Compound; Space group; Case; measured; Method; Remark; Highest zone-center phonon [cm⁻¹]
tetragonal GeGa2Te4; No. 119; -; -; LDA; without LO-TO splitting; 164
trigonal TaSi5C6; No. 156; -; -; MACE-MPA-0 (machine-learned potential); without LO-TO splitting; 840
tetragonal MgLi5P; No. 123; -; -; PET-OMat-S (machine-learned potential); without LO-TO splitting; 427
CdTe; -; under biaxial strain of +1% in the (110) plane; unstrained CdTe (F-43m): highest zone-centre phonon 141 cm⁻¹ (Raman scattering); PBEsol; without LO-TO splitting; 140
Ruddlesden-Popper Sr2TiO4; -; under biaxial strain of +0.75% in the (100) plane; unstrained Sr2TiO4 (I4/mmm): highest zone-centre phonon 578 cm⁻¹ (powder, Raman); rigid-ion Morse (force field); without LO-TO splitting; 698
tetragonal HfZrO4; No. 119; with the lattice vectors of HfTiO4; -; PBEsol; without LO-TO splitting; 759
tetragonal SrTiO3; No. 140; under biaxial strain of -3% in the (001) plane; unstrained SrTiO3 (cubic perovskite, Pm-3m): highest zone-centre phonon 546 cm⁻¹ (earlier experimental reports); LDA; without LO-TO splitting; 891
trigonal GaAl5P3As3; No. 156; -; -; r2SCAN; without LO-TO splitting; 465
rhombohedral Sc3GaAl4O12; No. 146; -; -; SevenNet-l3i5 (machine-learned potential); without LO-TO splitting; 720
tetragonal CsSb4F13; No. 82; -; -; PBEsol; without LO-TO splitting; 557
trigonal Au3InBi4; No. 164; -; -; PET-MAD-S 1.6 (machine-learned potential); without LO-TO splitting; 134
MgO; Fm-3m; +0.8% biaxial strain in the (111) plane; unstrained MgO (rocksalt, Fm-3m): highest zone-centre phonon 396.5 cm⁻¹ (single crystal, 295 K, infrared reflectance); PBE; without LO-TO splitting; 360
rhombohedral CrZr3N4; No. 166; -; -; MACE-MPA-0 (machine-learned potential); without LO-TO splitting; 468
tetragonal IrCu; No. 123; -; -; MACE-MPA-0 (machine-learned potential); without LO-TO splitting; 209
rhombohedral PbSi5N8; No. 166; (0001) plane strained biaxially by +4.5%, remaining dimensions unchanged; -; r2SCAN; without LO-TO splitting; 788
trigonal Na2PdC2; No. 164; -; highest zone-centre phonon 1862 cm⁻¹ (powder, Raman); PBEsol; without LO-TO splitting; 1863
hexagonal TaNbC2; No. 187; -; -; r2SCAN; without LO-TO splitting; 681
orthorhombic In3Ga; No. 65; -; -; LDA; without LO-TO splitting; 127
monoclinic SnCl4; No. 13; -; -; PBE+D3(BJ); without LO-TO splitting; 351
tetragonal YIn2AlN4; No. 139; at 2 GPa; -; PBE; without LO-TO splitting; 585
tetragonal Sn2InTaO6; No. 123; -; -; SevenNet-l3i5 (machine-learned potential); without LO-TO splitting; 764
cubic MgPbAl4O8; No. 216; -; -; MACE-MPA-0 (machine-learned potential); without LO-TO splitting; 781
Ga3Al2As4P; R3m; -; -; PBE; without LO-TO splitting; 422
K2TiF6; P-3m1; +1.5% shear strain between [11-20] and [1-100]; unstrained K2TiF6 (trigonal, P-3m1): highest zone-centre phonon 614 cm⁻¹ (powder, Raman and INS); PBEsol; without LO-TO splitting; 591
Fe2PtPd9; P4/mmm; -; -; MACE-MPA-0 (machine-learned potential); without LO-TO splitting; 207
MgZnO2; P3m1; +3% shear strain between [1-100] and [11-20]; -; PBE; without LO-TO splitting; 513
rhombohedral CdSnBr6; No. 146; -; -; PET-OMAD-S+D3(BJ) (machine-learned potential); without LO-TO splitting; 215
tetragonal Ag2PbPAs; No. 99; -; -; PET-OMAD-S (machine-learned potential); without LO-TO splitting; 190
rhombohedral In4PAs3; No. 160; -; -; PBEsol; without LO-TO splitting; 307
tetragonal PtCoAl4; No. 123; -; -; LDA; without LO-TO splitting; 426
Te-I; -; under biaxial strain of +0.75% in the (10-10) plane; unstrained Te (P3221): highest zone-centre phonon 141 cm⁻¹ (Raman at room temperature); PBE; without LO-TO splitting; 129
cubic RbAu; No. 221; -; -; r2SCAN; without LO-TO splitting; 71